Simulation summary

Crystal  Space group  Case  Method  Remark  Result  expt.
γ-LiBO₂  -  neutral Oᵢ center, cell size N_atoms = 32  PBE0@PBE  -  computed largest gap near E_F 8.867 eV; computed E_gap (HOMO-LUMO) 8.867 eV  undoped LiBO2 (P21/c): optical gap = 7.56 eV (vacuum-UV transmission cutoff)
rutile SnO₂(001) surface  -  t_film = 8.0 Å  rigid-ion Morse (force field)  -  surface energy γ 2.57 J/m²  -
rhombohedral Bi₂SSe₂  R-3m, #166  two-dimensional structure, thickness of 2 layers  HSE06  -  electron affinity (EA) 4.98 eV  -
orthorhombic TiZrSi₂(010) surface  Pmn2₁, #31  t_film = 6.7 Å  PBEsol  -  ⟨d_NN⟩ 2.481 Å; vertical distance between the film's topmost and bottommost nuclei 5.145 Å; shortest interatomic contact 2.399 Å  -
cubic NiSbS(001) surface  P2₁3, #198  t_film = 8.9 Å  PBE  -  N(E) within ~0.2 eV of E_F 0.474 states/eV per atom  -
rhombohedral BiNaSe₂(11-20) surface  R3m, #160  t_film = 9.8 Å  PBE  doubtful: it includes the strain energy of another functional's geometry  surface energy γ 0.07 J/m²  -
B2 AgSc(110) surface  Pm-3m, #221  t_film = 9.6 Å  r2SCAN+rVV10  -  vacuum work function 3.80 eV  -
WVS3Se  P3m1  -  r2SCAN+rVV10  -  N(E) within ~0.4 eV of E_F 0.131 states/eV per atom; spin polarization near the Fermi level -30.61 %; maximum spin magnetic moment on a single atom 0.854 μB  -